In the lab, AgPbSbS3 (P21/c) shows a volume of 23.86 Å³/atom (diffraction).
Task: estimate the DFT-r2SCAN result for freieslebenite (AgPbSbS₃).
Answer: average volume per atom 25 Å³/atom

Task: estimate the DFT-r2SCAN result for ScPd₆Ga (space group Cmmm).
Answer: average volume per atom 15 Å³/atom

Task: estimate the DFT-r2SCAN result for Lu3Ni2Ga4 (space group P-6).
Answer: average volume per atom 17 Å³/atom

Task: estimate the r2SCAN+rVV10 result for HgBeSe₂ (space group Pna2₁).
Answer: average volume per atom 22 Å³/atom